Simulation summary

compound & space group & system & lab value & theory & remark & result \\
\hline
silicon disulfide (SiS2) & P21/c, monoclinic & Mo substituting for Si, 1/12 substitution & - & HSE06+D3(BJ) & - & calculated maximum gap around the Fermi energy 1.905 eV; calculated energy of the lowest unoccupied state relative to the highest occupied state 1.905 eV; total magnetization of the cell 2 Bohr magnetons; largest on-site spin moment 1.343 Bohr magnetons \\
Ca2SeTe & P4/mmm, tetragonal & As substituting for Se, As doping level: 10% & - & r2SCAN+D3(BJ)-ATM & - & calculated maximum gap around the Fermi energy 1.407 eV; calculated energy of the lowest unoccupied state relative to the highest occupied state 0.329 eV \\
stishovite (silica) & - & Na substituting for Si, Na doping level: 25% & undoped SiO2 (P42/mnm): optical gap = 8.75 eV (single crystal, 290 K, optical absorption threshold) & LDA & - & calculated maximum gap around the Fermi energy 4.123 eV; calculated energy of the lowest unoccupied state relative to the highest occupied state 0.000 eV \\
MgZnSnO4 & Cm, monoclinic & F substituting for O (site 5 of 6), 1/16 substitution & - & optB88-vdW & - & calculated maximum gap around the Fermi energy 0.707 eV; calculated energy of the lowest unoccupied state relative to the highest occupied state 0.000 eV \\
CaMgSc4O8 & R3m, rhombohedral & neutral Sc monovacancy (6-fold site), supercell size: 28 atoms & - & r2SCANh & - & calculated maximum gap around the Fermi energy 2.918 eV; calculated energy of the lowest unoccupied state relative to the highest occupied state 1.357 eV; total magnetization of the cell 3 Bohr magnetons; largest on-site spin moment 0.783 Bohr magnetons \\
AgHg2BS4 & Pmn21, orthorhombic & Se substituting for S (site 3 of 3), 1/16 substitution & - & PBEsol & - & calculated maximum gap around the Fermi energy 0.567 eV; calculated energy of the lowest unoccupied state relative to the highest occupied state 0.567 eV \\
Al7P4As3 & Cm, monoclinic & Sb substituting for As (site 1 of 3), 1/6 substitution & - & CAM-B3LYP & - & calculated maximum gap around the Fermi energy 4.671 eV; calculated energy of the lowest unoccupied state relative to the highest occupied state 4.671 eV \\
MgGe2O5 & C2/c & Sb substituting for Ge (4-fold site), 1 in 8 & - & PBEsol & - & calculated maximum gap around the Fermi energy 1.203 eV; calculated energy of the lowest unoccupied state relative to the highest occupied state 0.000 eV \\
akimotoite (magnesium metasilicate) & R-3, rhombohedral & Sb substituting for Mg, 1/14 substitution & undoped MgSiO3 (enstatite, Pbca): band gap = 8.8 eV (300 K, normal-incidence specular reflectance) & DD-RSH-CAM & doubtful & calculated maximum gap around the Fermi energy 3.897 eV \\
chalcopyrite silver gallium telluride & - & Al substituting for Ag, 1/8 substitution & undoped AgGaTe2 (chalcopyrite, I-42d): band gap = 1.32 eV (direct) & r2SCAN & - & calculated maximum gap around the Fermi energy 0.466 eV; calculated energy of the lowest unoccupied state relative to the highest occupied state 0.000 eV \\
CsRbSn2O3 & R-3m & P substituting for O, 1 in 12 & - & r2SCAN+D3(BJ) & - & calculated maximum gap around the Fermi energy 0.995 eV; calculated energy of the lowest unoccupied state relative to the highest occupied state 0.000 eV \\
MnVP2O8F2 & P-1, triclinic & neutral P monovacancy, supercell size: 28 atoms & - & r2SCAN+rVV10 & doubtful & calculated maximum gap around the Fermi energy 0.759 eV; calculated energy of the lowest unoccupied state relative to the highest occupied state 0.295 eV \\